{"compound": "In2AlP3", "space_group": "I-4m2, no. 119", "method": "HSE06", "calculated band-gap energy [eV]": 2.1}
{"compound": "LaPa2O6", "space_group": "P-3m1, no. 164", "method": "HSE06", "calculated band-gap energy [eV]": 0.9}
{"compound": "Cs3InO3", "space_group": "C2/m, no. 12", "method": "r2SCAN", "calculated band-gap energy [eV]": 2.7}
{"compound": "defect chalcopyrite ZnAl2Se4", "method": "G0W0 with spin-orbit coupling", "calculated band-gap energy [eV]": 3.8, "experimental value": "band gap 3.52 eV (at 13 K, by optical spectroscopy, on a single crystal)"}
{"compound": "Ag16Sn7OsSe16S8", "space_group": "Pm, no. 6", "method": "HSE06", "calculated band-gap energy [eV]": 0.5}
{"compound": "CaZrGe2O7", "space_group": "C2/c, no. 15", "method": "HSE06", "calculated band-gap energy [eV]": 6.0}
{"compound": "CaTaO4", "space_group": "P-1", "method": "r2SCAN+rVV10", "calculated band-gap energy [eV]": 4.0}
{"compound": "BiRhSe", "space_group": "P213", "method": "HSE06", "calculated band-gap energy [eV]": 0.7}
{"compound": "PtSb7Te16F48", "space_group": "P1, no. 1", "method": "r2SCAN+rVV10", "calculated band-gap energy [eV]": 0.0}
{"compound": "Ti4SiN3", "space_group": "P6_3/mmc, no. 194", "method": "HSE06", "calculated band-gap energy [eV]": 0.0}
{"compound": "SrCrO4", "space_group": "P2_1/c, no. 14", "method": "r2SCAN", "calculated band-gap energy [eV]": 3.1, "experimental value": "band gap 2.44 eV (powder, UV-visible diffuse reflectance)"}
{"compound": "ordered BeHg0.125Cd0.875Ge2P4", "space_group": "I-4, no. 82", "method": "r2SCANh", "calculated band-gap energy [eV]": 1.8}
{"compound": "BaCu2SnS4", "space_group": "P3_121, no. 152", "method": "HSE06", "calculated band-gap energy [eV]": 1.6, "experimental value": "band gap 1.96 eV (powder)"}
{"compound": "TbMg4O(BO3)3", "space_group": "Cm, no. 8", "method": "HSE06", "remark": "4f levels left out", "calculated band-gap energy [eV]": 5.9}
{"compound": "MnCo5Al4", "space_group": "P4/mmm, no. 123", "method": "r2SCAN", "calculated band-gap energy [eV]": 0.0}
{"compound": "CaGaO(BO3)", "space_group": "Ccc2, no. 37", "method": "HSE06", "calculated band-gap energy [eV]": 5.8}
{"compound": "Mg2Ti3O8", "space_group": "P6_3mc, no. 186", "method": "r2SCANh", "calculated band-gap energy [eV]": 4.1}
{"compound": "KCu3S2", "space_group": "C2/m, no. 12", "method": "HSE06", "calculated band-gap energy [eV]": 1.6, "experimental value": "band gap 1.46 eV (powder, UV-vis absorption)"}
{"compound": "BaSrCaSeO6", "space_group": "F-43m, no. 216", "method": "HSE06", "calculated band-gap energy [eV]": 4.5}
{"compound": "In7V8WO32", "space_group": "C2/m, no. 12", "method": "HSE06", "calculated band-gap energy [eV]": 0.9}
{"compound": "BiMg2O2(PO4)", "space_group": "Cmcm", "method": "HSE06", "calculated band-gap energy [eV]": 5.1}
{"compound": "Cu2InBSe4", "space_group": "I-4, no. 82", "method": "an optimally tuned hybrid with spin-orbit coupling", "calculated band-gap energy [eV]": 1.9}
{"compound": "Be16Si16BiAs31", "space_group": "C2, no. 5", "method": "HSEsol", "calculated band-gap energy [eV]": 1.4}
{"compound": "GaTiTaO6", "space_group": "P4_2nm, no. 102", "method": "DD-r2SCANH with spin-orbit coupling", "calculated band-gap energy [eV]": 4.0}